DFT results

HSE06@PBE predicts that the (010) surface of HfGeO4 (Cmmm) (9.9 Å film) has a calculated smallest direct gap of 2.807 eV.
r²SCAN gives a (11-20) surface slab of ScKSe2 (about 14 Å thick (on the ordered crystal's own axes), with Rb for the outermost K) a calculated smallest direct gap of 1.760 eV.
HSE06+D3 gives a 2D sheet of ordered In0.5Al0.5Cl3 (C2) (2 layers) a calculated smallest direct gap of 5.467 eV.
rVV10 predicts that a 2D sheet of Ga6In2Se7S (Cm) (2 layers) has a calculated smallest direct gap of 1.030 eV.
WC predicts that the (110) facet of antifluorite lithium sulphide (12.0 Å film) has a calculated smallest direct gap of 3.474 eV.
GW (G0W0@PBEsol) predicts that the (100) facet of Al2BaTe4 (P4/nbm) (8.4 Å film) has a calculated smallest direct gap of 3.789 eV.
HSE06 predicts that the (010) facet of Al2In3P3Sb2 (Cm) (4.2 Å film) has a calculated smallest direct gap of 2.449 eV.
HSE06+D3(BJ) predicts that a 2D sheet of CuAsO2 (P-1) (1 layer) has a calculated smallest direct gap of 3.202 eV and a hole mass (harmonic mean over directions) of 0.848 m_e.
r²SCAN predicts that the (100) facet of Ac2CsF7 (Cmmm) (11.6 Å film) has a calculated smallest direct gap of 6.342 eV.
SCAN+rVV10 predicts that a 2D sheet of 3R-indium(II) selenide (1 layer) has a calculated smallest direct gap of 1.914 eV. Experiment gives bulk InSe (rhombohedral, R3m) a smallest direct gap of 1.35 eV.
PBEsol predicts that the (11-20) facet of Zn2BeSeTe2 (P3m1) (4.1 Å film) has a calculated smallest direct gap of 2.712 eV.
HSE06+D3 gives a 2D sheet of HfS2Cl2 (C2/m) (1 layer) a calculated smallest direct gap of 2.895 eV.
HSE06+D3 predicts that a sheet of Sn2WMo2S10 (Cm) (2 layers) has a calculated smallest direct gap of 0.953 eV.
HSE12s gives a sheet of BeTlSbCl6 (P3) (2 layers) a calculated smallest direct gap of 3.627 eV.
PBEsol gives the (010) facet of PdNaKS2 (Cmc21) (11.0 Å film) a calculated smallest direct gap of 0.671 eV.
HSE06 gives T-yttrium orthoniobate a calculated smallest direct gap of 5.744 eV. When YNbO4 (C2/c) is measured, the band gap is 4.4 eV (transmittance).